Formula  Symmetry  Case  observed  Theory  Result
CsO4Re  R3  -  CsO4Re (Pnma): formation enthalpy -1104 kJ/mol (evaluated thermochemical data)  PBE0  E_f -1.88 eV/atom
MgO4V2  I41/amd  -  MgO4V2 (spinel, Fd-3m): density 4.246 g/cm³ (X-ray density)  r²SCAN  D_calc 4.27 g/cc; energy above the convex hull of competing phases -24 meV/atom; cohesive energy of the solid 5.97 eV/atom
Cu2LiTaTe4  P-42m  temperature: 300  -  Boltzmann equation in PET-MAD, on a structure that the potential relaxed and DFT didn't  average lattice thermal conductivity at 300 K from the Boltzmann transport equation with a machine-learned potential 4.86 W/(m K); κ_L along the highest-κ_L direction (BTE, MLIP, 300 K) 6.57 W/(m K); smallest eigenvalue of κ_lat (ML potential, phonon BTE, T = 300 K) 1.44 W/(m K); max/min LTC anisotropy at 300 K (MLIP-BTE) 4.57; average isotopically pure lattice thermal conductivity at 300 K (BTE, machine-learning potential) 4.92 W/(m K); mean frequency-normalised phonon linewidth at 300 K from MLIP-based Boltzmann transport 2.06 %
Pb4Ti3VO12  I4mm  -  -  r²SCAN  shear modulus 45 GPa; modulus of elasticity 113 GPa
MoNTa  P4/nmm  -  -  PBEsol  magnetic moment per atom 0.00 μB/atom
CaCu2Hf4Pt4SbScSn5  P3m1  temperature: 300  -  HSE06  relative weight of the four-phonon channel in the scattering of phonons that carry heat, from HSE06-based Boltzmann transport at 300 K 4.6 %; κ-weighted median phonon MFP (HSE06, BTE, 300 K) 35.7 nm
Ag2O3Si  P212121  temperature: 300  -  r²SCAN  highest principal lattice thermal conductivity (LTC) at 300 K from an r2SCAN phonon BTE calculation 1.17 W/(m K); direction-averaged phonon thermal conductivity of the isotopically pure crystal at 300 K from the Boltzmann transport equation with r2SCAN 0.96 W/(m K); r2SCAN BTE 4ph share of heat-carrying phonon scattering at T = 300 K 10.8 %; Λ_50 at 300 K (phonon BTE, r2SCAN) 13.1 nm; κ_L along a at 300 K (BTE, r2SCAN) 0.97 W/(m K); b-axis lattice thermal conductivity at 300 K from the Boltzmann transport equation with r2SCAN 0.70 W/(m K)
Be5Pt  F-43m  -  -  r²SCAN  shear modulus 175 GPa; modulus of elasticity 393 GPa
alpha-GeSe  Pnma  -  band gap 1.0 eV (single crystal, optical absorption)  r2SCAN+rVV10  computed band gap E_g 1.03 eV
INa3O  Pnma  -  -  r²SCAN  D_calc 3.05 g/cc; cohesive energy of the solid 2.80 eV/atom
O5Sc2Zn2  R3m  -  -  HSE06  computed direct gap E_g^dir 4.26 eV
B8Ca3MgO16  Pc  -  -  r²SCAN  cell volume per atom 10.0 Å3/atom
Hg3Se2Te  Cc  -  -  r2SCAN+rVV10  E_f -0.20 eV/atom
HgK2SnTe4  I-4  -  -  r²SCAN  E_f -0.66 eV/atom
α-O2Pt  P-3m1  -  -  HSE06  computed direct gap E_g^dir 3.51 eV
ReSiTc2  P4/mmm  -  -  r²SCAN  energy above the convex hull of competing phases 68 meV/atom; density of states at the Fermi level 0.63 per eV per atom